Formula	Space group	Case	Method	Remark	Result	observed
β-FeB	Pnma	-	DFT-PBE	-	lattice constant a 5.408 Å; lattice constant b 2.946 Å; cell length c 3.991 Å	a = 5.501, b = 2.948, c = 4.06 Å (powder X-ray diffraction, on the paper's own axes)
WMo2S6	Cm	2D form, 2 monolayers	DFT-PBE	doubtful	E_vac − E_VBM 5.20 eV	-
NiAs	-	thin (11-20)-oriented layer, thickness ≈ 7 Å, Co substituted for the outermost Ni	DFT-PBEsol	-	electronic density of states near the Fermi level (within about 0.2 eV) 0.627 states/eV per atom	-
rock-salt TiC	Fm-3m	-	DFT-PBEsol	-	V/N 9.9 Å³/atom	volume = 10.13 Å³/atom (diffraction)